With HSE06, we obtain for the point defect V(S) in marcasite iron disulphide a double donor level (2+/+) above E_v of 0.61 eV, a double donor level (2+/+) below E_c of 1.62 eV, a donor level (+/0) above E_v of 0.95 eV, a donor level (+/0) below E_c of 1.28 eV, an acceptor level (0/-) above E_v of 1.48 eV and an acceptor level (0/-) below E_c of 0.76 eV.
With HSE06 + spin-orbit coupling, we obtain for the interface of Ge with In0.5Al0.5As0.125P0.875 on Ge(110) (remark: this method failed a lab check: barrier for electrons) a conduction band lineup (second layer measured from the first layer) of 0.220 eV.
With r²SCAN with HSE06 band edges, we obtain for H vacancy in CdSO4·H2O (P21/c) (site 4e at 0.43 0.07 0.3, in the growth that favours it most) a formation energy (charge +1, Fermi level at VBM) of 1.15 eV, a formation energy (charge 0, Fermi level at VBM) of 2.11 eV and a formation energy (charge -1, Fermi level at VBM) of 3.80 eV.
With r²SCAN + spin-orbit coupling, we obtain for CoPt5Bi (P4/mmm) a Co orbital moment for magnetization along the a axis of 0.024 Bohr magnetons.
Calculations on the 193Ir Mössbauer spectrum of Rb3Rh2IrSe6 (C2/m) with r2SCAN yield a ΔE_Q(Ir) of 1.08 mm/s, an electric field gradient V_zz at Ir of 7.03 ×10²¹ V/m² and an electric field gradient asymmetry η at the iridium nucleus of 0.00.
With r²SCAN+rVV10, we obtain for C24H12I4N2 (P-1) an average partial charge on hydrogen by Bader partitioning of 0.05 e.
With r2SCAN, we obtain for K2Al2Sb2O7 (P-3m1) (at T = 300 K) a percentage share of four-phonon interactions in the scattering of heat-conducting phonons of 17 and a Wigner coherence term as a percentage of total κ_L of 14.
Calculations on BaTiTeO6 (P312) with r2SCAN yield a root-mean-square displacement of oxygen along the c axis at 298 K of 0.099 angstrom and an rms thermal displacement of O atoms normal to the c axis at 298 K of 0.093 angstrom.
In the lab, CuGaTeSe (I-42d) shows a band gap of 1.5 eV (film, optical transmittance and reflectance). Calculations on CuGaTeSe (Cc) with GW (G₀W₀@r²SCAN) yield a computed E_g of 1.37 eV.
Calculations on CsAuTe (Pmma) with r²SCAN+rVV10 yield an absolute value of eQV_zz/h at the gold nucleus of 591 MHz and a position of the highest-frequency peak in the gold NQR spectrum of 300 MHz.
With HSE06, we obtain for the point defect V(Te) in AgCuGa2Te2Se2 (C2) a double acceptor level (-/2-) above E_v of 0.98 eV and a double acceptor level (-/2-) below E_c of 0.22 eV.
With r²SCAN + spin-orbit coupling, we obtain for holes in Ge3As2Te6 (R3m) (remark: The undoped crystal's own electrons and holes change the coefficient by 10 μV/K or more up to 10²⁰ per cm³ at 300 K, up to 10²⁰ at 600 K and up to 10²⁰ at 900 K, and the second set's often at heavier doping and lower temperature too. Those values hang on the overlap, and on giving electrons and holes the same relaxation time. r2SCAN can close a real gap. HSE06 gives these bands no gap) a largest ratio of power factor to scattering time at 300 K of 5.5 ×10¹⁰ W/(m K² s), a largest ratio of power factor to scattering time at 600 K of 6.7 ×10¹⁰ W/(m K² s) and a largest ratio of power factor to scattering time at 900 K of 13 ×10¹⁰ W/(m K² s).
Calculations on FeSbO2F2 (C2/c) with r2SCAN yield a magnetic transition temperature (MFA) of 342 K, a Curie–Weiss θ of -359 K, a bandwidth of the spin-wave dispersion of 38 meV and a maximum magnon velocity of 15 km/s.
With r²SCAN + spin-orbit coupling, we obtain for vanadium oxymonochloride (Pmmn) a μ_orb of V (spins ∥ [110]) of -0.032 Bohr magnetons and a m_orb(V) for M ∥ [1 −0.77 0] of -0.032 Bohr magnetons.
With r²SCAN+rVV10 with HSE06 band edges, we obtain for orthorhombic ZrSi (001)/rhombohedral GeTe (11-20) (remark: this method failed a lab check: a barrier's change between two metals on one substrate) a Φ_Bp of -0.04 eV.
With r2SCAN, we obtain for Ti2AgAu (P4mm) an electric field gradient V_zz at Au of -20.9 ×10²¹ V/m², an electric field gradient asymmetry η at the gold nucleus of 0.00, an absolute value of eQV_zz/h at the gold nucleus of 277 MHz and a position of the highest-frequency peak in the gold NQR spectrum of 138 MHz.